DFT results

NaCeP₂Se₆ in P2₁/c was studied in SCAN, where its lattice constant a equals 12.240 Å, its lattice constant b equals 7.702 Å, its lattice constant c equals 11.776 Å and its cell angle β equals 111.94 degrees. Within r2SCAN+rVV10, Na₂SO₃ in P3̄ is found to have a lattice constant a of 5.426 Å and a lattice constant c of 5.987 Å. As measured, Na2SO3 (P-3) has a = 5.44, c = 6.13 Å (G3_2). o-LiBH₄ was studied in revPBE (remark: it relaxed far from the starting structure), where its lattice constant a equals 8.609 Å, its lattice constant b equals 4.475 Å and its lattice constant c equals 6.081 Å. sphalerite ZnSe was studied in HSE06, where its lattice constant a equals 5.703 Å. When it is measured, a = 5.67 Å (zincblende, 300 K). Within LAK, ZnSeO₃ in Pbca is found to have a lattice constant a of 6.281 Å, a lattice constant b of 12.107 Å and a lattice constant c of 7.279 Å. In the lab, it shows a = 6.225, b = 11.976, c = 7.188 Å (diffraction, on the paper's own axes). Within HSE06+D3, alpha-MnAs in P6₃/mmc is found to have a lattice constant a of 3.748 Å and a lattice constant c of 5.850 Å. In experiments on it, a = 3.724, c = 5.706 Å (α, NiAs type). ZrSiS in P4/nmm was studied in rVV10, where its lattice constant a equals 3.579 Å and its lattice constant c equals 8.212 Å. Measurements on it find a = 3.544, c = 8.055 Å (diffraction). Within MS2, Y₅Pb₃ in P6₃/mcm is found to have a lattice constant a of 8.997 Å and a lattice constant c of 6.603 Å. FeB-type TiSi in Pnma was studied in PBEsol, where its lattice constant a equals 6.458 Å, its lattice constant b equals 3.619 Å and its lattice constant c equals 4.967 Å. In experiments on it, a = 6.55, b = 3.64, c = 4.99 Å (published cell of synthetic TiSi, on the paper's own axes). Within HSE06, half-Heusler HfCoSb is found to have a lattice constant a of 6.008 Å. In the lab, HfCoSb (F-43m) shows a = 6.04 Å. Within optB88-vdW, TiBe12 in I4/mmm is found to have a lattice constant a of 7.309 Å and a lattice constant c of 4.132 Å. In experiments on TiBe12 (I4/mmm), a = 7.35, c = 4.19 Å (powder diffraction). Within r2SCANh, CsCl-type LuPd in Pm-3m is found to have a lattice constant a of 3.419 Å. In experiments on it, a = 3.422 Å (diffraction). RbC₈ in Fddd was studied in BEEF-vdW, where its lattice constant a equals 4.966 Å, its lattice constant b equals 8.601 Å and its lattice constant c equals 23.511 Å. As measured, it has a = 4.926, b = 8.532, c = 22.471 Å (X-ray diffraction, on the paper's own axes). PdSe in P4₂/mbc was studied in SCAN, where its lattice constant a equals 11.634 Å and its lattice constant c equals 7.028 Å. Experimentally, PdSe (P42/mbc) has a = 11.565, c = 6.998 Å. Within r2SCAN+D3, cubic Dy₂O₃ is found to have a lattice constant a of 10.569 Å. Experiment gives it a = 10.65 Å (D5_3 (bixbyite type), diffraction). Within PBE0, CsSc(SeO3)2 in Pnma is found to have a lattice constant a of 17.879 Å, a lattice constant b of 5.621 Å and a lattice constant c of 7.130 Å. Experiment gives it a = 17.48, b = 5.604, c = 6.992 Å (298 K, diffraction, on the paper's own axes).